According to DFT (r2SCAN), the (100) surface plane of In2AlSb3 (I-4m2) (6.9 Å thick film) has a theoretical lowest direct band-gap energy E_dir of 0.852 eV.

At the PBE+D3(BJ) level, BiSb3Se3Te3 (Cm) shows a V/N of 29.4 Å^3/atom.

At the DFT (PBE) level, altaite (lead(II) telluride) shows a formation energy from the elements of -0.40 eV/atom. In the lab, it shows a formation enthalpy of -70.6 kJ/mol (at 298 K).

At the PBE+D3(BJ) level, Se-site As (next to 3 Mo) in ordered Mo0.5W0.5S1.5Se0.5 (P3m1) (1 in every 6 substituted) (remark: doubtful) shows a net spin magnetic moment per cell of 0.274 Bohr magnetons and a highest spin moment of any atom of 0.044 Bohr magnetons.

According to r2SCAN+D3(BJ), As substituting for Se in Ga2TeSe (P63mc) (1 in 8) has a lattice parameter a of 3.934 Å, a c lattice constant of 16.25 Å, an average distance from the dopant site to its 3 nearest neighbors of 2.441 Å and an atomic volume change ΔΩ/Ω_0 of -1.390 %.

At the DFT (PBE) level, the (10-10) surface of wurtzite InN (P63mc) (9.3 Å film) shows a mean nearest-neighbour distance of 2.113 Å, a film thickness t from the outermost nuclear positions of 7.237 Å and a smallest interatomic separation of 2.056 Å.

According to SevenNet-l3i5 (machine-learned potential), MgCd2Zn3O6 (R3) has a Voigt–Reuss–Hill shear modulus of 30.75 GPa, a VRH Young's modulus of 84.35 GPa, a highest Gamma-point phonon wavenumber of the calculated cell of 543.0 cm⁻¹, a mixing energy relative to MgZnO2 and CdZnO2 in the P3m1 structure of -0.451 meV atom⁻¹, a Poisson's ratio (Hill) of 0.372 and a polycrystalline P-wave velocity of 5.271 km s⁻¹.

At the PET-OMat-S (machine-learned potential) level, a neutral vacancy on the Al sublattice (site 2 of 3) in ordered Ga0.5Al1.5O3 (R3) (40-atom supercell, elemental reference states) shows a formation energy E_f of 11.66 eV.